{"formula": "HfWO5", "sg": "Pmn21", "xc": "r2SCAN meta-GGA", "electron effective mass [mₑ]": 0.77}
{"formula": "hexagonal close-packed Mg", "xc": "MACE-MPA-0 (machine-learned potential)", "remark": "without LO-TO splitting", "ω_max(Γ) [cm^-1]": 222, "observed": "highest zone-centre phonon = 7.23 THz (hcp, 290 K, Γ3+ mode, from force-constant fit to measured phonon data)"}
{"formula": "orthorhombic H₂TeO₄", "sg": "P2₁2₁2₁, orthorhombic", "case": "-2.25% equibiaxial strain in (001)", "xc": "MACE-MPA-0+D3(BJ) (machine-learned potential)", "V/N [Å^3/atom]": 11.8}
{"formula": "Mn4Bi3As", "sg": "P-6m2", "case": "on the lattice of Mn4Sb3As", "xc": "vdW-DF-cx", "total magnetic moment per atom [μB per atom]": 1.55}
{"formula": "In3PSb2", "sg": "Imm2", "xc": "PW91", "calculated energy band gap [eV]": 0.00}
{"formula": "Ba2SrTi3O9", "sg": "Cmmm", "xc": "HSE03", "calculated energy band gap [eV]": 2.95}
{"formula": "tetragonal VNbO₄", "sg": "P4̄m2, tetragonal", "case": "at the lattice parameters of ScNbO₄", "xc": "MS2", "D(E) averaged from about 0.2 eV below to about 0.2 eV above E_F [states/eV per atom]": 0.076, "spin polarisation near the Fermi level [%]": 69.84, "maximum local spin moment [Bohr magnetons]": 1.759}
{"formula": "monoclinic ZrWS₂Se₂", "sg": "Pm, monoclinic", "xc": "PBE+D3(BJ)", "V/N [Å^3/atom]": 20.7}
{"formula": "cubic Ba₇CaSn₈O₂₄", "sg": "Pm3̄m, cubic", "xc": "DFT (PBE)", "mass density [g/cm3]": 6.699, "⟨d_NN⟩ [Å]": 2.252, "lattice parameter a [Å]": 8.334, "mean bond length between the Sn site and its 6 nearest neighbours [Å]": 2.084}
{"formula": "pyrite-type PdAs₂", "xc": "SevenNet-0 (machine-learned potential)", "v_L (polycrystal) [km s⁻¹]": 4.148, "polycrystalline shear wave velocity [km s⁻¹]": 1.319, "Debye temperature derived from elastic moduli [K]": 168.0}
{"formula": "tetragonal In₂GaPAs₂", "sg": "P4̄m2, tetragonal", "xc": "DFT (PBEsol)", "E_form [eV per atom]": -0.22}
{"formula": "trigonal BaZnO₂", "sg": "P3₁21, trigonal", "case": "+1.5% equibiaxial strain in (0001)", "xc": "DFT (PBE)", "(0001) out-of-plane strain [%]": -1.469}
{"formula": "hexagonal ZnS", "case": "+1% equibiaxial strain in (101̄0)", "xc": "Stillinger-Weber (force field)", "V/N [Å^3/atom]": 19.9, "observed": "unstrained ZnS (P63mc): volume = 19.81 Å³/atom (diffraction)"}
{"formula": "hexagonal CdInNH₂", "sg": "P6̄m2, hexagonal", "xc": "WC", "D(E) averaged from about 0.2 eV below to about 0.2 eV above E_F [states/eV per atom]": 0.321}
{"formula": "rock salt ScS", "sg": "Fm3̄m, cubic", "case": "under biaxial strain of +2% in the (001) plane, other dimensions fixed", "xc": "r2SCAN meta-GGA", "D(E) averaged from about 0.2 eV below to about 0.2 eV above E_F [states/eV per atom]": 0.550, "mean Fermi speed [10⁵ m/s]": 7.045, "energy relative to the unstrained structure [meV atom⁻¹]": 11.17, "⟨σ_∥⟩ (tension positive) [GPa]": 4.972}
{"formula": "InP", "sg": "I4/mcm", "xc": "DFT (PBE)", "E_form [eV per atom]": 0.25, "observed": "InP (F-43m): formation enthalpy = -88.7 kJ/mol (298 K)"}
{"formula": "As2S3", "sg": "C2/m", "xc": "r²SCAN+D3(BJ)", "V/N [Å^3/atom]": 21.7, "observed": "As2S3 (P21/c): volume = 23.14 Å³/atom (diffraction)"}
{"formula": "rhombohedral NaBiSeTe", "sg": "R3m, rhombohedral", "xc": "DFT (PBEsol)", "E_form [eV per atom]": -0.62}
{"formula": "rhombohedral TaNb₃VN₅", "sg": "R3m, rhombohedral", "xc": "PET-MAD-S 1.6 (machine-learned potential)", "elastic tensor component C44 [GPa]": 155.0, "ν_H": 0.344, "v_L (polycrystal) [km s⁻¹]": 6.272, "polycrystalline shear wave velocity [km s⁻¹]": 3.057, "Debye temperature derived from elastic moduli [K]": 468.8}
{"formula": "rhombohedral AuCrO₂", "sg": "R3̄m, rhombohedral", "xc": "DFT (PBE)", "V/N [Å^3/atom]": 12.3}
{"formula": "orthorhombic SnSiO₄", "sg": "Pmma, orthorhombic", "case": "external pressure of 3 GPa", "xc": "r2SCAN meta-GGA", "electron effective mass [mₑ]": 0.57}
{"formula": "trigonal Ga₄N₃As", "sg": "P3m1, trigonal", "xc": "PET-OMat-S (machine-learned potential)", "V/N [Å^3/atom]": 14.2}
{"formula": "MnO2", "sg": "P42nm", "xc": "PBEsol+U", "electron effective mass [mₑ]": 0.52}
{"formula": "Li4NH", "sg": "I41/a", "xc": "DFT (PBEsol)", "electron effective mass [mₑ]": 0.47}